Calculated properties

GGA-PBE run on rock-salt TiC [Fm-3m], (110) surface, 6.1 Å film finished: E_vac − EF = 3.66 eV [experiment: work function = 3.7 eV ((110) face)]
RPBE run on monoclinic CuF2 [P21/c], (001) surface, 7.0 Å film finished: E_vac − EF = 7.10 eV
GGA-PBEsol run on Mn₂As (dimanganese arsenide), slab model of the (100) surface, thickness ≈ 7 Å, Fe substituted for the outermost Mn finished: E_vac − EF = 4.34 eV
GGA-PBEsol run on WTe₂ (tungsten ditelluride), neutral W-on-Te antisite defect in a sheet, supercell of 36 atoms finished: E_vac − EF = 3.96 eV
GGA-PBE run on HfTiTaN3 [P3m1], (11-20) surface, 9.2 Å film finished: E_vac − EF = 2.97 eV
GGA-PBE run on WGe₂ (tungsten digermanide) [I4/mmm], (100) surface plane, 5.0 Å thick film finished: E_vac − EF = 4.67 eV
GGA-PBEsol run on NbW₂Mo₂ [Fmmm], (010) surface plane, 4.5 Å thick film finished: E_vac − EF = 4.61 eV
GGA-PBE run on Ag₂CoSn [P4/nmm], (100) surface plane, 6.1 Å thick film finished: E_vac − EF = 4.29 eV
GGA-PBEsol run on ScIr₃, slab model of the (111) surface, thickness ≈ 9 Å, La substituted for the outermost Sc finished: E_vac − EF = 2.80 eV
GGA-PBEsol run on SrZrO₂ [R3m], (112̄0) surface plane, 3.6 Å thick film finished: E_vac − EF = 2.46 eV
GGA-PBEsol run on WMo [C2/m], (100) surface plane, 13.3 Å thick film finished: E_vac − EF = 4.73 eV
GGA-PBEsol run on PdTe2 [P-3m1], (10-10) surface, 10.6 Å film finished: E_vac − EF = 4.85 eV
GGA-PBEsol run on C54-titanium disilicide, (010) surface plane, 8.2 Å thick film finished: E_vac − EF = 4.56 eV [experiment: TiSi2 (Fddd): work function = 3.95 eV]
r²SCAN run on WTiIr₂O₈ [Immm], (001) surface plane, 9.8 Å thick film finished: E_vac − EF = 5.30 eV
rVV10+U run on GdPt₃, slab model of the (111) surface, approximately 9 Å thick finished: E_vac − EF = 4.48 eV
vdW-DF-cx run on Ga₂AsBi [R3m], (112̄0) surface plane, 6.4 Å thick film finished: E_vac − EF = 4.40 eV
PBE+SOC run on WC-type niobium nitride [P6̄m2], (112̄0) surface plane, 8.8 Å thick film finished: E_vac − EF = 3.69 eV [experiment: NbN (phase not stated): work function = 3.92 eV]
RPBE run on CoNiGe₂ [Pmn2₁], (010) surface plane, 5.3 Å thick film finished: E_vac − EF = 4.51 eV
GGA-PBE run on CrCTe [Pmn2₁], (100) surface plane, 6.8 Å thick film finished: E_vac − EF = 4.43 eV
GGA-PBE run on ZrTiGe₂Si₂ [C2], (100) surface plane, 8.8 Å thick film finished: E_vac − EF = 4.05 eV
GGA-PBEsol run on PaSb₂ (protactinium diantimonide) [P4/nmm], (100) surface plane, 6.4 Å thick film finished: E_vac − EF = 3.88 eV
r²SCAN run on Rh (rhodium), slab model of the (311) surface, thickness ≈ 11 Å, Ru substituted for the outermost Rh finished: E_vac − EF = 4.69 eV
GGA-PBE run on Ta₂NbSnTe₄Se₄, two-dimensional (2D) nanosheet finished: E_vac − EF = 4.85 eV
GGA-PBEsol run on NaMoO₂ [R3̄m], (112̄0) surface plane, 8.5 Å thick film finished: E_vac − EF = 2.44 eV
GGA-PBEsol run on YB₂ (yttrium diboride), slab model of the (112̄0) surface, thickness ≈ 10 Å, Zr substituted for the outermost Y finished: E_vac − EF = 3.87 eV
GGA-PBEsol run on ZrTi₂N₃ [Immm], (001) surface plane, 18.4 Å thick film finished: E_vac − EF = 3.42 eV
GGA-PBE run on NbW₂Mo₃ [Amm2], (010) surface plane, 9.0 Å thick film finished: E_vac − EF = 4.57 eV
DFT-LDA run on TlGaSeTe [R3m], two-dimensional (2D) nanosheet, 1L (remark: doubtful) finished: E_vac − EF = 4.72 eV
DFT-LDA run on PdNiGeSi [Pmn2₁], (010) surface plane, 16.6 Å thick film finished: E_vac − EF = 5.00 eV
GGA-PBEsol run on ZrWN₂ [P6̄m2], (112̄0) surface plane, 5.5 Å thick film finished: E_vac − EF = 3.20 eV
GGA-PBEsol run on GeSi₄C [P3m1], (112̄0) surface plane, 5.4 Å thick film finished: E_vac − EF = 4.64 eV
GGA-PBEsol run on Cu (copper) [Fm3̄m], (311) surface plane, 10.8 Å thick film finished: E_vac − EF = 4.54 eV [experiment: work function = 4.42 eV ((311) face)]